Benchmark for rhombohedral Lu6MoO12

Lattice constant c. Experiment gives 9.127 Å (powder X-ray diffraction). Calculations give 9.137 Å with r2SCAN meta-GGA and 9.168 Å with HSE06 hybrid DFT.

Lattice constant a. Measurements give 9.594 Å (powder X-ray diffraction). Calculations give 9.616 Å with r2SCAN meta-GGA and 9.631 Å with HSE06 hybrid DFT.